Calculated properties

According to HSE06, Sr2CaMoN4 (Pmn21) has a calculated smallest direct band-gap energy Eg,dir of 3.15 eV and a calculated band gap with SOC of 3.12 eV.
According to r2SCAN, LaMg2AuIn (I4mm) has an electron occupation of the 5d subshell per lanthanum atom of 2.2, a centroid of the occupied La 5d PDOS (EF = 0) of -1.78 eV, an electron occupation of the 4f subshell per lanthanum atom of 0.1, a centroid of the occupied La 4f PDOS (EF = 0) of -1.26 eV, an electron occupation of the 5d subshell per gold atom of 9.7 and a centroid of the occupied Au 5d PDOS (EF = 0) of -4.86 eV.
According to r2SCAN, La2CrO6 (C2/c) has a calculated smallest direct band-gap energy Eg,dir of 2.26 eV. Experimentally, La2CrO6 (C2/c) has a band gap of 2.39 eV (powder, diffuse reflectance absorption edge).
According to r2SCAN+U, Sr2CoReO6 (R-3) has an electron occupation of the 3d subshell per cobalt atom of 7.2, a centroid of the occupied Co 3d PDOS (EF = 0) of -4.18 eV, an electron occupation of the 5d subshell per rhenium atom of 4.1, a centroid of the occupied Re 5d PDOS (EF = 0) of -6.53 eV, an electron occupation of the 2p subshell per oxygen atom of 5.1 and a centroid of the occupied O 2p PDOS (EF = 0) of -4.79 eV.
According to r2SCAN, Ag4Ir6O19 (Imm2) has a net magnetization of 0.00 μB per atom.
According to r2SCAN, YThOsGa (Amm2) has an unscreened intraband plasma energy of 3.69 eV, a smallest eigenvalue of the unscreened plasma frequency tensor of 2.78 eV, a lowest bulk plasmon energy of 14.41 eV, a Q_LSP (−ε′/ε″) at 633 nm of 0.03, a solar absorptance αs (opaque) of 40 % and a visible transmittance T_vis at a film thickness of 10 nm of 21 %.
At the HSE06 level, Mg2BiH (Pnma) shows a calculated smallest direct band-gap energy Eg,dir of 1.07 eV, a calculated band gap with SOC of 0.67 eV and a calculated direct band gap with SOC of 0.98 eV.
At the HSE06 level, Cs2NpSe2Br2 (I4/mmm) shows a calculated smallest direct band-gap energy Eg,dir of 1.24 eV.